DFT results

With PBEsol, we obtain for the (110) facet of TaTe4 (tantalum tetratelluride) (P4/mcc) (18.4 Å thick) a work function of 4.07 eV.
With HSE06@PBE, we obtain for the (100) facet of InGa2As3 (indium gallium arsenide) (Imm2) (6.1 Å thick) a calculated E_gap of 0.80 eV.
With LDA, we obtain for ScGaAl2P4 (scandium gallium aluminum phosphide) (Pm) a calculated E_gap of 1.38 eV.
Calculations on the (11-20) facet of TiS (titanium monosulfide) (P-6m2) (8.1 Å thick) with PBEsol yield a density of states within about 0.2 eV of the Fermi energy of 0.933 states/eV per atom.
Calculations on a neutral Cd vacancy (site 6 of 6) in Cd3SSe2 (Cm) (supercell of 36 atoms) with PBEsol (remark: doubtful: the moment doesn't fit the electron count, so bands are partly filled on this k-mesh) yield a total magnetization of the cell of 0.512 Bohr magnetons and a largest on-site spin moment of 0.095 Bohr magnetons.
Calculations on In2Ga2PAs3 (Cm) with PBEsol yield a minimum atomic pair distance r_min of 2.429 Å.
Calculations on Bi at the Ru position in RuTe2 (ruthenium ditelluride) (Pa-3) (1/8 substitution) with PBEsol yield a unit-cell parameter a of 6.493 Å, an average of the 6 shortest interatomic distances from the doping site of 2.968 Å and an atomic volume change ΔΩ/Ω0 of 6.371 %.
Calculations on the (11-20) facet of L11 NiCu (7.4 Å thick) with PBEsol yield a density of states within about 0.2 eV of the Fermi energy of 1.004 states/eV per atom, a spin polarization ratio near the Fermi energy of -58.65 % and a largest on-site spin moment of 0.522 Bohr magnetons.
With PW91, we obtain for a neutral La vacancy (site 2 of 2) in SrLa2P2Cl2 (Cc) (28-atom cell) (remark: doubtful) a total magnetization of the cell of 0.444 Bohr magnetons and a largest on-site spin moment of 0.097 Bohr magnetons.
Calculations on the (010) surface of AsSbSTe2 (C2/m) (8.1 Å film) with PBE yield an EA of 3.89 eV.
With PBEsol, we obtain for C40 NbSi2 (P6222) a unit-cell parameter a of 4.769 Å, a c of 6.566 Å, a calculated density of 5.743 g/cc, a mean nearest-neighbor separation of 2.571 Å and a minimum atomic pair distance r_min of 2.555 Å. When NbSi2 (P6222) is measured, a = 4.805, c = 6.603 Å (single crystal, single-crystal X-ray diffraction) and the density is 5.69 g/cm³.
With LDA, we obtain for the (10-10) facet of 2H delafossite copper gallium oxide (10.2 Å thick) an ionization energy of 5.35 eV.
Calculations on the (0001) facet of corundum-type indium oxide (7.3 Å thick) with PBE (remark: doubtful: it includes the strain energy of another functional's geometry) yield a surface energy per unit area of 1.11 J m⁻².
Calculations on a neutral P vacancy (next to 4 Ga) in InGaPAs (Cm) (supercell of 36 atoms) with PBE yield an average displacement of first-nearest-neighbor atoms away from the defect site of -0.079 Å and a displacement d_max of the most displaced host atom of 0.587 Å.
With r2SCAN, we obtain for Hf2TaW2C5 (hafnium tantalum tungsten carbide) (C2/m) a mean nearest-neighbour (NN) distance of tungsten for a coordination number of 6 of 2.235 Å.
Calculations on the (100) facet of ordered Hf0.5Zr0.5O2 (P21) (15.1 Å thick) with PBEsol yield a surface energy per unit area of 1.71 J m⁻².
With PET-OMAD-S (machine-learned potential), we obtain for Y at the Zr position in intermetallic ZrNi2 (Fd-3m) (1/8 substitution) an energy of substitution of 0.16 eV.
With PBE, we obtain for Zr at the Nb position in ordered Ta0.8Nb0.2N (P-6m2) (1/4 substitution) (remark: doubtful) a density of states within about 0.4 eV of the Fermi energy of 0.133 states/eV per atom.
Calculations on the (100) facet of ordered Al0.5Ga0.5N (P-4m2) (4.7 Å thick) with PBE yield a calculated direct band gap of 1.543 eV.
With r²SCAN+D3(BJ), we obtain for a nanosheet of ordered In0.5Ga0.5Se (P63mc) (1-layer) (remark: doubtful) an EA of 4.33 eV.
Calculations on intermetallic FeCo2 (P-3m1) with PBEsol yield a unit-cell parameter a of 2.466 Å, a c of 6.074 Å, a calculated density of 9.020 g/cc, a mean nearest-neighbor separation of 2.443 Å and a minimum atomic pair distance r_min of 2.432 Å.
Calculations on 1T-hafnium disulfide (P-3m1) (+1.6% biaxial strain in the (0001) plane) with PBE+D3(BJ) yield a unit-cell parameter a of 3.656 Å and a c of 5.724 Å. Experiment gives unstrained HfS2 (hexagonal, P-3m1) a = 3.64, c = 5.84 Å.
With r2SCAN, we obtain for B1 holmium monosulfide a total magnetic moment per atom of 1.80 μ_B/atom.
With LDA, we obtain for the (11-20) surface of PbGe2C (P-6m2) (9.8 Å film) (remark: doubtful: it includes the strain energy of another functional's geometry) a surface energy per unit area of 0.83 J m⁻².
Calculations on InGa3N2As2 (Pm) with PBE yield a density of states within about 0.4 eV of the Fermi energy of 0.108 states/eV per atom.
Calculations on LaAgZnAs2 (lanthanum silver zinc arsenide) (P3m1) with PBEsol yield a unit-cell parameter a of 4.290 Å and a c of 6.898 Å.
Calculations on the (100) facet of intermetallic BaAl4 (I4/mmm) (9.2 Å thick) with PBEsol yield a work function of 3.14 eV.
Calculations on a neutral S interstitial in W4SSe7 (P3m1) (36-atom cell, from the pure elements) with rev-vdW-DF2 yield a formation energy of 1.29 eV.
Calculations on Al at the Si position (site 1 of 2) in 6R-calcium disilicide (R-3m) (25% Al doping) with LDA yield a density of states within about 0.4 eV of the Fermi energy of 0.305 states/eV per atom.
Calculations on HfZrTiN3 (hafnium zirconium titanium nitride) (Imm2) with PBE yield a density of states within about 0.2 eV of the Fermi energy of 0.396 states/eV per atom.
With r2SCAN, we obtain for the (11-20) surface of AlBSb2 (R3m) (4.0 Å film) a calculated direct band gap of 1.340 eV.
Calculations on beta-silicon nitride (P63/m) with RPBE yield a calculated largest eigenvalue gap in the neighborhood of the Fermi level of 4.409 eV and a calculated HOMO-LUMO gap of 4.409 eV. In experiments on Si3N4 (amorphous), the band gap is 5.0 eV (approximate value).